DFT results

formula & symmetry & theory & V/N [Å³ per atom] & experiment \\
\hline
PdRh$_2$Se$_4$ & Fd-3m & r2SCAN & 20.1 & - \\
Sc$_4$Au$_3$Al & R-3m & r2SCAN+rVV10 & 19.2 & - \\
Zr$_2$AuBe$_2$ & P4/mbm & r2SCAN & 15.7 & - \\
CeCuAsN & P4/nmm & r2SCAN & 16.8 & - \\
HfWO4 & C2/m & r2SCAN+rVV10 & 11.4 & - \\
ordered Hg$_{0.8}$Cd$_{0.2}$Se & I-4m2 & LDA & 27.7 & - \\
NiSn(BO$_3$)$_2$ & P2/c & r2SCAN+U & 9.5 & - \\
U$_2$ScNi$_9$ & R3m & r2SCAN & 13.4 & - \\
OsGe$_2$ & C2/m & r2SCAN & 15.7 & - \\
YZr$_5$N$_4$ & C2/m & PBEsol & 14.8 & - \\
ordered AcCd$_{0.5}$Zn$_{0.5}$ & Fm-3m & r2SCAN & 31.9 & - \\
Ti$_4$SiN$_2$ & Cmcm & r2SCAN & 12.1 & - \\
ilmenite-type MnSnO$_3$ & R-3 & r2SCANh & 11.9 & volume 12.02 Å³/atom (diffraction) \\
Li$_4$Ba$_3$Bi$_4$ & Immm & r2SCAN+rVV10 & 30.1 & - \\
PdSb2 & Pa-3 & r2SCAN & 23.1 & volume 22.45 Å³/atom (diffraction) \\
YZr$_3$Ir$_2$ & Fd-3m & r2SCAN & 21.6 & - \\
Li4Rh8SbTe3 & Pm-3m & r2SCAN+rVV10 & 14.5 & - \\
Mn$_4$Al$_{11}$ & P-1 & r2SCAN & 14.2 & volume 14.45 Å³/atom (diffraction) \\
CaY$_2$Te$_4$ & P2/m & r2SCAN & 34.9 & - \\
ZnInPSe & R3m & r2SCAN+rVV10 & 24.1 & - \\
Nd$_2$Fe$_4$Co$_{13}$ & R3m & r2SCAN & 13.2 & - \\
SmAg3Te3 & R-3 & r2SCAN+rVV10 & 27.5 & - \\
Ca$_3$HgCo$_{16}$O$_{32}$ & P1 & r2SCAN+U & 11.5 & - \\
Ba2InTaO6 & Fm-3m & r2SCAN & 14.3 & - \\
BaZnInPb$_2$ & I4mm & r2SCAN & 30.1 & - \\
BaSrCeBiO$_6$ & P-1 & r2SCAN+rVV10 & 16.2 & - \\
ordered HgSe$_{0.5}$S$_{0.5}$ & P-4m2 & r2SCAN & 27.7 & - \\
Y$_5$InSe$_4$ & I4/m & r2SCAN+rVV10 & 24.9 & - \\
Co$_4$Al$_3$Si & Im-3m & r2SCAN & 11.1 & - \\
Cd4Zn11CrSe16 & I222 & r2SCAN & 24.2 & - \\
TlMgF$_3$ & Pm-3m & r2SCAN+rVV10 & 13.4 & - \\
LuVO$_3$ perovskite & - & r2SCAN+U & 10.9 & - \\